{"compound": "Li16Nb2N8O", "space_group": "R-3, rhombohedral", "system": "+1.6% biaxial strain in the (0001) plane", "method": "PET-OMat-S (machine-learned potential)", "V/N [Å³/atom]": 9.9}
{"compound": "SnSSe", "space_group": "P-3m1, trigonal", "method": "GW (G₀W₀@PBEsol)", "calculated Eg [eV]": 1.23, "experiment": "SnSSe (alloy, P-3m1): band gap = 1.59 eV (nanostructure, diffuse reflectance)"}
{"compound": "bismuth niobate", "space_group": "P-4m2, tetragonal", "method": "SevenNet-0 (machine-learned potential)", "minimum optical phonon frequency ω_min at the Γ point (imaginary modes negative) [cm⁻¹]": -164.7}
{"compound": "Hf3ZrNb2N6", "space_group": "P3m1, trigonal", "method": "PET-OMat-S (machine-learned potential)", "c44 [GPa]": 171.4, "polycrystalline Poisson's ratio ν (Hill average)": 0.288, "vL (polycrystal) [km/s]": 6.247, "polycrystalline shear wave velocity [km/s]": 3.407, "Debye temperature (elastic) [K]": 500.6}
{"compound": "Ga4SiO8", "space_group": "C2/m, monoclinic", "method": "PBE0@PBE", "calculated Eg [eV]": 5.22}
{"compound": "AlSc4N5", "space_group": "R-3m, rhombohedral", "system": "+1% biaxial strain in the (0001) plane", "method": "DFT (PBE)", "calculated minimum vertical band gap [eV]": 1.387}
{"compound": "alpha-germanium telluride", "space_group": "R3m, rhombohedral", "method": "HSE06+SOC", "calculated Eg [eV]": 0.67, "experiment": "optical gap = 0.8 eV (crystalline, approximate absorption edge, probably Burstein-shifted above the true gap)"}
{"compound": "Li2O", "space_group": "Fm-3m", "method": "DFT (PBEsol)", "minimum optical phonon frequency ω_min at the Γ point (imaginary modes negative) [cm⁻¹]": 450.6, "average electronic part of the relative permittivity": 2.956, "mean long-wavelength refractive index": 1.719, "refractive index difference ne − no": 0.000, "experiment": "electronic permittivity = 2.68 (infrared reflectivity), refractive index = 1.644 (at 589 nm, handbook value)"}
{"compound": "RuTi2", "space_group": "Fm-3m, cubic", "system": "on the lattice of CoTi2", "method": "DFT (PBE)", "mean density of states in a window of roughly ±0.2 eV centred on EF [states/eV per atom]": 1.445}
{"compound": "Pt3NiSi4", "space_group": "Pm, monoclinic", "method": "DFT (PBE)", "shortest Ni nearest-neighbour distance [angstrom]": 2.364, "first-shell Ni bond distance (max.) [angstrom]": 2.877}
{"compound": "MgZnO2", "space_group": "P3m1", "system": "+2% biaxial strain in the (10-10) plane", "method": "DFT (PBE)", "remark": "without LO-TO splitting", "highest optical phonon frequency at Γ [cm⁻¹]": 504}
{"compound": "ZnSiPBi", "space_group": "R3m, rhombohedral", "method": "PBEsol+D3(BJ)", "density of states at the Fermi level [states/eV per atom]": 0.659, "average vF [10⁵ m/s]": 5.024}
{"compound": "Zr2In3Al3", "space_group": "P-4m2, tetragonal", "system": "+1.5% uniaxial strain along [001]", "method": "DFT (PBE)", "cell parameter a [angstrom]": 4.279, "c-axis length [angstrom]": 8.765, "ρ [g cm⁻³]": 6.290, "⟨dNN⟩ [angstrom]": 3.017, "shortest Zr nearest-neighbour distance [angstrom]": 3.010, "first-shell Zr bond distance (max.) [angstrom]": 3.116}
{"compound": "V2Ir3Cu3", "space_group": "P-4m2", "system": "at 15 GPa", "method": "MACE-MPA-0 (machine-learned potential)", "V/N [Å³/atom]": 12.5}
{"compound": "zinc tin nitride", "space_group": "P-6m2, hexagonal", "method": "r2SCAN+D3(BJ)", "ρ [g cm⁻³]": 6.042, "⟨dNN⟩ [angstrom]": 1.981, "cell parameter a [angstrom]": 3.431, "c-axis length [angstrom]": 5.718, "average distance from the Sn site to its 3 nearest neighbors [angstrom]": 1.981}
{"compound": "Pb2ZrTiO6", "space_group": "P4/mmm", "method": "r2SCANh", "calculated minimum vertical band gap [eV]": 2.688}